Computed values

Formula & Space group & Case & observed & Functional & Remark & Result \\
\hline
Ti$_3$MoZn$_2$ & Cmmm, No. 65 & - & - & PBEsol & - & lowest optical phonon at the zone centre (negative if imaginary) 69.81 cm⁻¹ \\
ZrS2 & - & sheet, on the lattice of SnS2 & - & HSE06@PBE & - & electron affinity 4.81 eV \\
Li$_2$ThAs$_2$ & P$\bar{3}$m1, No. 164 & - & - & PET-OMat-S (machine-learned potential) & - & formation energy -1.02 eV/atom \\
ZrHfN$_2$ & P3m1, No. 156 & - & - & PBEsol & - & formation energy -1.98 eV/atom \\
Cs2Cu2ZrTe4 & P1 & - & - & SG4 & - & electron effective mass 1.55 m_e \\
Sb$_2$S$_3$ & - & 2D sheet & - & HSE06@PBE & - & ionization potential 5.87 eV \\
Cu$_2$GeTe$_3$ & Immm, No. 71 & - & - & PET-MAD-S 1.6 (machine-learned potential) & - & shear modulus (Hill average) 28.63 GPa; Young's modulus (Hill average) 75.20 GPa; Poisson's ratio (Hill average) 0.314; longitudinal speed of sound in a polycrystal 3.798 km/s; transverse speed of sound in a polycrystal 1.980 km/s; elastic Debye temperature 235.1 K \\
CSe & Pnma, No. 62 & at a pressure of 1 GPa & - & LDA & - & hole mass (harmonic mean over directions) 2.438 m_e \\
La8Pt2Se2TeS3 & C2/m & -1.5% biaxial strain in the (100) plane & - & PET-OMAD-S (machine-learned potential) & - & energy relative to the unstrained cell 6.548 meV/atom; mean in-plane stress, positive in tension -2.727 GPa \\
H$_3$Se$_2$ & P1, No. 1 & at a pressure of 4 GPa & - & HSE06+D3 & - & longest distance from Se to its first shell of neighbours 1.496 Å; change in volume -27.58 % \\
SrAuO$_2$ & Cmmm, No. 65 & - & - & LDA & doubtful: it includes the strain energy of another functional's geometry & formation energy -1.67 eV/atom \\
Ba3Mg3In2Ga & P-62m & - & - & SOGGA & - & volume 30.7 Å³/atom \\
GaNbO4 & P1 & - & - & PBEsol & - & lattice constant a 6.578 Å; lattice constant b 7.226 Å; lattice constant c 7.811 Å; density 4.973 g/cm³; mean distance to the nearest neighbour 1.842 Å \\
Ba$_2$CaNbS$_6$ & C2/m, No. 12 & at a pressure of 1 GPa & - & r2SCAN & - & lattice constant a 12.31 Å; lattice constant b 6.751 Å; lattice constant c 7.480 Å; density 3.925 g/cm³; mean distance to the nearest neighbour 2.600 Å; shortest distance from S to its first shell of neighbours 2.426 Å \\
Zn$_2$GaMg & Pmma, No. 51 & under uniaxial strain of -2% in the [001] direction & - & MS-PBEl & - & density of states within about 0.2 eV of the Fermi level 0.299 states/eV per atom \\
GaAl$_3$P$_3$Sb & R3m, No. 160 & - & - & TPSS & - & formation energy -0.41 eV/atom \\
Pb2SnNb3O9 & Cmmm & - & - & MACE-MPA-0 (machine-learned potential) & - & formation energy -2.04 eV/atom \\
ZnTe & P63/mmc & started as NiAs type & - & rMGGAC & - & density of states within about 0.2 eV of the Fermi level 0.209 states/eV per atom; mean Fermi velocity 4.900 10⁵ m/s \\
InGaAl3O8 & Cm & - & - & mBEEF & doubtful: the average over energy may be far from the value at the Fermi level itself, and can even change the other way & density of states within about 0.4 eV of the Fermi level 0.427 states/eV per atom \\
Hg$_7$Cu & Fmmm, No. 69 & - & - & HSE12s & - & volume 23.1 Å³/atom \\
AgVF$_6$ & R$\bar{3}$, No. 148 & - & - & PBEsol & doubtful & electron effective mass 2.87 m_e \\
Zr4SiN5 & R-3m & - & - & LAK & doubtful & density of states within about 0.2 eV of the Fermi level 0.356 states/eV per atom \\
MgZnHg$_2$SeTe$_3$ & Aem2, No. 39 & - & - & r2SCAN & - & hole mass (harmonic mean over directions) 0.409 m_e; energy relative to the Pmm2 order -8.618 meV/atom \\
Y4AgAuZn2 & Pmm2 & - & - & r2SCAN & - & density 7.138 g/cm³; mean distance to the nearest neighbour 3.073 Å; lattice constant a 3.597 Å; lattice constant b 5.054 Å; lattice constant c 10.12 Å; mean distance from the Ag site to its 14 nearest neighbours 3.323 Å \\
anti-CdCl2-type Cs$_2$O & R$\bar{3}$m, No. 166 & - & a = 4.256, c = 18.99 Å (X-ray powder diffraction), density 4.65 g/cm³ (hexagonal, 298 K) & PBEsol & - & lattice constant a 4.125 Å; lattice constant c 20.65 Å; density 4.613 g/cm³; mean distance to the nearest neighbour 2.821 Å; shortest distance from O to its first shell of neighbours 2.821 Å; longest distance from O to its first shell of neighbours 2.821 Å \\
Co2BiO6 & P-31m & - & - & LDA & - & density of states within about 0.2 eV of the Fermi level 0.666 states/eV per atom; spin polarisation near the Fermi level -47.55 %; largest spin moment on one atom 0.504 μB \\
CsCu$_2$P & I4$_1$/amd, No. 141 & - & - & SOGGA11 & doubtful & hole mass (harmonic mean over directions) 0.970 m_e \\
RbTeO4F & P-1 & - & - & r2SCAN & - & electron effective mass 1.46 m_e \\
Hf$_4$Se$_3$Te$_5$ & - & 2D sheet, under an in-plane biaxial strain of +1.5% & - & rev-vdW-DF2 & doubtful & ionization potential 5.00 eV \\
TaNbCo$_2$Si$_4$ & P$\bar{4}$m2, No. 115 & in the TaNbCo$_2$Al$_4$ lattice & - & HSE06 & - & density of states within about 0.2 eV of the Fermi level 0.509 states/eV per atom \\
AgBGeO4 & I-4 & - & - & DD-RSH-CAM & - & calculated smallest direct gap 6.232 eV; median energy of the optical transitions 14.95 eV \\
Ba$_2$Bi$_2$O$_7$ & C2/m, No. 12 & - & - & r2SCAN & - & shortest distance from Ba to its first shell of neighbours 2.574 Å; longest distance from Ba to its first shell of neighbours 2.748 Å \\